First-principles data

PET-OMat-S (machine-learned potential) predicts that rock-salt CHf (No. 225) (-3% biaxial strain in the (001) plane) has a volume of 11.9 Å³/atom.
MACE-MPA-0 (machine-learned potential) gives Ca2Cr2O5 (Pbam) (remark: not the ground state) a volume of 12.1 Å³/atom.
DFT-PBE predicts that ZrWN2 (P4/mmm) has a volume of 11.1 Å³/atom.
SevenNet-0 (machine-learned potential) gives C15 Co2Ti (No. 227) a volume of 12.3 Å³/atom. Experiment gives it a volume of 12.55 Å³/atom (diffraction).
LAK gives NbO4Sc (No. 115) (at 5 GPa) a volume of 10.7 Å³/atom.
PBE+D3(BJ) predicts that MoS2Se2Sn (No. 156) (+0.8% biaxial strain in the (0001) plane) has a volume of 20.9 Å³/atom.
DFT-PBEsol predicts that AgAl2NaS4 (No. 12) (at 1 GPa) has a volume of 17.1 Å³/atom.
DFT-PBEsol gives Pt3HgO6 (Cmmm) a volume of 11.9 Å³/atom.
DFT-PBE gives AgInO3 (R3m) a volume of 13.7 Å³/atom.
SevenNet-l3i5 (machine-learned potential) predicts that C3Ge2Si5 (No. 119) (remark: doubtful: it relaxed to a cell whose proportions differ from the given one's by over 8%) has a volume of 14.3 Å³/atom.
PBE+D3(BJ) predicts that Mo3ReS5Se3 (P3m1) (+0.8% biaxial strain in the (0001) plane) has a volume of 18.4 Å³/atom.
DFT-r2SCAN predicts that ordered Sc0.5In0.5N (No. 166) (at 6 GPa) has a volume of 11.7 Å³/atom.
MEAM (force field) predicts that wurtzite AlN (No. 186) (+0.8% uniaxial strain along [11-20]) has a volume of 10.5 Å³/atom. Experiment gives unstrained AlN (P63mc) a volume of 10.43 Å³/atom (diffraction).
PET-OMat-S (machine-learned potential) predicts that In3Al3PAs5 (P3m1) has a volume of 25.9 Å³/atom.
DFT-PBE predicts that BaBi2Pd2 (No. 123) has a volume of 29.2 Å³/atom.
DFT-PBEsol predicts that ordered Ge0.5Si0.5O2 (No. 65) (+3% biaxial strain in the (001) plane) has a volume of 9.0 Å³/atom.
DFT-r2SCAN predicts that Cu2MnN2 (No. 164) has a volume of 9.6 Å³/atom.
DFT-r2SCAN predicts that Zn2SSe (P3m1) has a volume of 21.2 Å³/atom.
DFT-r2SCAN gives AlAsGaSb (No. 25) a volume of 25.9 Å³/atom.
DFT (LDA) gives Br6K2Pt (No. 225) (at 2 GPa) a volume of 25.9 Å³/atom.
DFT-r2SCAN gives In7GaNSb7 (Cm) a volume of 31.2 Å³/atom.
GFN1-xTB (tight binding) gives ordered Ga0.5Al0.5P (No. 160) (+2% biaxial strain in the (11-20) plane) a volume of 22.6 Å³/atom.
DFT-r2SCAN predicts that Cd3Hg3Be5ZnS12 (P31m) (-3% biaxial strain in the (0001) plane) has a volume of 19.3 Å³/atom.
DFT-PBEsol gives Ni2P2Th (No. 129) (+1.5% biaxial strain in the (100) plane) a volume of 14.9 Å³/atom.
PET-MAD-S 1.6 (machine-learned potential) predicts that PtRu9 (No. 187) has a volume of 13.7 Å³/atom.
MACE-MPA-0 (machine-learned potential) predicts that Zn2SnSiN4 (Pc) has a volume of 12.3 Å³/atom.
DFT-PBE predicts that GaI3O9 (No. 173) (+1.2% biaxial strain in the (0001) plane) has a volume of 15.6 Å³/atom. In experiments on unstrained GaI3O9 (P63), the volume is 14.56 Å³/atom (290 K, diffraction).
PBE+D3(BJ) gives Hf2Se5TeZr (No. 8) (-3% biaxial strain in the (100) plane) a volume of 24.3 Å³/atom.
MACE-MPA-0 (machine-learned potential) gives MgCu2SiO4 (P-3m1) (at 2 GPa) a volume of 10.7 Å³/atom.
PET-OMat-S (machine-learned potential) predicts that Bi2Ni3Sn2 (No. 8) has a volume of 19.7 Å³/atom.
PET-MAD-S 1.6+D3(BJ) (machine-learned potential) gives W4S7Se (P3m1) (-0.5% biaxial strain in the (0001) plane) a volume of 18.1 Å³/atom.
PW91 gives zinc-blende GaP (F-43m) (+2% biaxial strain in the (110) plane) a volume of 21.9 Å³/atom. As measured, unstrained GaP (F-43m) has a volume of 20.24 Å³/atom (diffraction).